Simulation summary

Crystal	Symmetry	System	Method	Volume [Å³ per atom]	measured
ordered Zr0.5Ti0.5Te2	P2/m	[001] axis strained uniaxially by -3%	optB88-vdW	28.7	-
Ba4Mg2AgAuSn4	Imm2	-	r2SCAN meta-GGA	33.8	-
CsNaLiTaS4	I-4	external pressure of 4 GPa	r²SCAN+D3(BJ)+SOC	24.1	-
Ag4O3	I41/amd	-	MACE-MPA-0 (machine-learned potential)	16.9	-
Ba3MgO	Pm-3m	-	DFT-LDA	31.7	-
α-PbO2	Pbcn	[100] axis strained uniaxially by -1%	DFT-LDA	13.3	unstrained PbO2 (Pbcn): volume 13.49 Å³/atom (diffraction)
TiRuAl	P-62m	-	r2SCAN meta-GGA	15.0	-
Al2NP	Pmc21	-1.5% uniaxial strain along [010]	WC	14.8	-
MgGe3S2Se2	R-3m	-	HISS	20.5	-
InAl5N6	P3m1	-	r2SCAN meta-GGA	11.2	-
YLuV2O8	I-4	-	HSE06 hybrid DFT	11.6	-
NbMo7C4	P3m1	-	PET-MAD-S 1.6 (machine-learned potential)	12.7	-